First-principles data

With PET-OMat-S (machine-learned potential), we obtain for Ta2MnCuPt12 intermetallic in I4/mmm ((001) biaxial strain, ε = +0.5%) a volume of 15.5 Å³/atom.
With vdW-DF, we obtain for MgGaF5 in C2/c (-1.2% biaxial strain in the (100) plane) a theoretical band gap of 5.50 eV.
Calculations on Ag3Cu5 in P2/m (+1.5% biaxial strain in the (001) plane) with DFT (PBEsol) (remark: doubtful: the k-mesh, or the interpolation on it, may be too coarse) yield a density of states within about 0.2 eV of the Fermi level of 0.297 states/eV per atom.
With r²SCAN+rVV10, we obtain for CrAl intermetallic in Fd-3m a net magnetic moment of 0.00 μB/atom.
Calculations on Sr2Rh4CuSb3 (strontium rhodium copper antimonide) in P-4m2 with DFT (LDA) yield a density of states within about 0.2 eV of the Fermi level of 0.719 states/eV per atom.
With hybrid DFT (HSE06), we obtain for In2Ga3P5 (indium gallium phosphide) in Imm2 ((100) biaxial strain, ε = +1.6%) a theoretical band gap of 1.62 eV. Experimentally, Ga0.6In0.4P (alloy, F-43m) has a band gap of 1.85 eV (approximate; 30-35 nm film made by In ion implantation of GaP(111) and annealing).
Calculations on Zr4SiN5 in R-3m with WC (remark: doubtful: it includes the strain energy of another functional's geometry) yield a formation energy of -1.69 eV/atom.
Calculations on C4H6N6O3 in C2/c (P = 3 GPa) with HSE06+D3 yield a volume of 8.3 Å³/atom. Measurements on C4H6N6O3 (C2/c) at ambient pressure find a volume of 9.76 Å³/atom (100 K, diffraction).
Calculations on CuCoPtPd in Pmmm with PET-OMat-S (machine-learned potential) yield a lowest optical phonon at the zone centre (negative if imaginary) of 106.9 cm⁻¹.
With DFT (r2SCAN), we obtain for SnGe4SiN8 in Pm a mean electron effective mass of 0.27 m_e.
With hybrid DFT (HSE06), we obtain for CsTlLi2Br4 (cesium thallium lithium bromide) in I-42m (remark: without LO-TO splitting) a highest zone-center phonon frequency of 235 cm-1.
With HSE06+D3(BJ), we obtain for C2N2Se3 in Pnma a theoretical band gap of 2.89 eV.
With DFT (r2SCAN), we obtain for Ba2La2O5 (barium lanthanum oxide) in P4/mmm a volume of 20.4 Å³/atom.
Calculations on cubic zinc selenide (initialized in the R3m phase) with RPA@r²SCAN yield a formation energy of -0.90 eV/atom. When ZnSe (F-43m) is measured, the formation enthalpy is -160 kJ/mol, or -0.85 eV/atom (298 K, thermochemical tables).
With HSEsol, we obtain for FeNi2Ga intermetallic in P4/mmm (P = 2.5 GPa) a density of states within about 0.2 eV of the Fermi level of 0.234 states/eV per atom, a spin polarisation near the Fermi level of 7.91 % and a largest spin moment on one atom of 3.186 μB.
Calculations on BaSrScBiO6 in R3 with DFT (PBEsol) yield a theoretical smallest direct gap of 1.992 eV.